Simulation summary

delta′-Al3Li by rev-vdW-DF2 → V/N 16.3 Å³ per atom
Sr4Er2Co6O13 in Fmmm by PBE+U → V/N 13.7 Å³ per atom
SnGeSSe3 in P3m1 by revPBE+D3(BJ) (remark: doubtful: it relaxed to a cell whose proportions differ from the given one's by over 8%) → V/N 22.5 Å³ per atom
T′-lanthanum cuprate, under uniaxial strain of +0.5% in the [100] direction by PBE+D3 → V/N 14.5 Å³ per atom [experimental value: unstrained La2CuO4 (Cmce): volume = 13.58 Å³/atom (diffraction)]
HfNi2Si2 in I4/mmm, -1.6% biaxial strain in the (001) plane by PET-OMat-S (machine-learned potential) → V/N 13.4 Å³ per atom
HfTa2NbO8 in Imm2, -3% uniaxial strain along [010] by DFT (PBE) → V/N 12.0 Å³ per atom
orthorhombic WSnO5 in Pmn21, ε_biax = -2% in the (001) plane by SevenNet-0 (machine-learned potential) (remark: doubtful) → V/N 14.4 Å³ per atom
PtCo3Ge4 in Pm by DFT (PBE) → V/N 14.3 Å³ per atom
tetragonal Sn2Cu in I4/mmm by DFT (PBEsol) → V/N 20.9 Å³ per atom
trigonal HgAs2O6 in P-31m, ε_biax = +1.5% in the (0001) plane by PET-OMat-S (machine-learned potential) → V/N 12.3 Å³ per atom [experimental value: unstrained HgAs2O6 (P-31m): volume = 11.28 Å³/atom (293 K, diffraction)]
cubic perovskite BaCrO3 in Pm-3m by DFT-LDA (remark: not the ground state) → V/N 11.3 Å³ per atom
tetragonal NbTiC2 in P4/mmm by MACE-MPA-0 (machine-learned potential) → V/N 10.8 Å³ per atom